SrMg₃SiN₄ (space group I4₁/a, no. 88) | HSE06 | calculated band gap: 3.80 eV; vs measured: band gap 3.9 eV (approximate)
rock salt sodium iodide | MS2 | shear modulus of a randomly oriented polycrystal: 9.78 GPa | polycrystalline Young's modulus E: 24.5 GPa | effective isotropic Poisson ratio: 0.250 | elastic stiffness constant C11: 33.3 GPa | elastic stiffness constant C12: 7.8 GPa | elastic stiffness constant C13: 7.8 GPa; vs measured: shear modulus 8.4 GPa, Young's modulus 22 GPa, Poisson's ratio 0.25 (298.15 K), C11 30.35 GPa (single crystal), C12 9.12 GPa (cubic, single crystal)
filled skutterudite LaFe₄Sb₁₂ | revPBE+D3 | total magnetic moment per atom: 0.05 μB/atom
Ni₂B (dinickel boride) (space group I4/mcm, no. 140) | r²SCAN | E_f: -0.28 eV atom⁻¹; vs measured: formation enthalpy -63.8 kJ/mol (tetragonal, 298 K)
B1 lead telluride, geometry: r2SCAN-rVV10 | G0W0 from r2SCAN, plus r2SCAN's shift by spin-orbit coupling | calculated direct gap E_g^dir: 0.30 eV; vs measured: smallest direct gap 0.32 eV (rocksalt, 300 K)
GdB₆ (gadolinium hexaboride) (space group Pm3̄m, no. 221) | r2SCAN+D3 | cell volume per atom: 9.7 Å³ per atom; vs measured: volume 9.93 Å³/atom (diffraction)
Cs₂SnP₂Se₆ (space group P2₁/c, no. 14) | LDA | cell length a: 9.819 Å | b-axis length: 12.313 Å | cell parameter along the c axis: 11.070 Å | lattice angle β: 94.44 degrees
BaFeSi4O10 (space group P4/ncc) | vdW-DF3-opt2 | cell volume per atom: 14.4 Å³ per atom; vs measured: volume 14.19 Å³/atom (diffraction)
CdCl2-type nickel chloride | revPBE+D3 (remark: D3 may have made this false; of the electrons alone, at long wavelengths) | RI: 2.29 | Δn: 0.385
BiTeI (bismuth telluroiodide) (space group P3m1, no. 156) | PBE0 | calculated band gap: 2.40 eV; vs measured: band gap 0.38 eV (trigonal layered ambient-pressure phase)
LaAu (space group Pnma) | optB88-vdW | E_f: -0.90 eV atom⁻¹
lacunar spinel GaV₄Se₈ (space group F4̄3m, no. 216) | revPBE | cell volume per atom: 21.2 Å³ per atom; vs measured: volume 20.02 Å³/atom (diffraction)